Compound; Symmetry; Theory; B0 [GPa]; observed
IrPt3Si4; I4mm; MACE-MPA-0 (machine-learned potential); 196; -
Ti2HfCN2; I4/mmm; PET-MAD-S 1.6 (machine-learned potential); 258; -
LiAgF2; R-3m; GGA-PBEsol; 67; -
PbGeO3 (lead metagermanate); R32; GGA-PBE; 127; PbGeO3 (Pm-3m): bulk modulus = 196 GPa (powder, Birch-Murnaghan fit to diamond-anvil-cell P-V data)
CuPt-ordered InAlP2; R3m; PBE+D3; 72; -
4H-silver; -; GGA-PBEsol; 118; Ag (Fm-3m): bulk modulus = 100.7 GPa (298 K, isothermal)
Hf2TaC3; I4/mmm; GGA-PBE; 268; -
ordered In0.25Ga0.75Te; P3m1; PET-OMat-S+D3(BJ) (machine-learned potential); 28; -
wurtzite mercury telluride; -; GGA-PBEsol; 42; HgTe (cubic ZnS type, F-43m): bulk modulus = 44 GPa (mean cation polyhedral modulus, equals crystal's by symmetry)
In4Ga2P3As3; Cm; PET-OMat-S (machine-learned potential); 56; -
ordered Ga0.5Al0.5Sb; P3m1; GGA-PBE; 47; -
cubic Laves phase Au2Pb; -; PET-OMat-S (machine-learned potential); 85; -
CoPt2NiSi4; Pm; MACE-MPA-0 (machine-learned potential); 182; -
InB4Sb5; R3m; MACE-MPA-0 (machine-learned potential); 84; -
Ba2InVO6; P4/mmm; PET-OMAD-S (machine-learned potential); 139; -
BaSr2Ru3O9; P4/mmm; MACE-MPA-0 (machine-learned potential); 167; -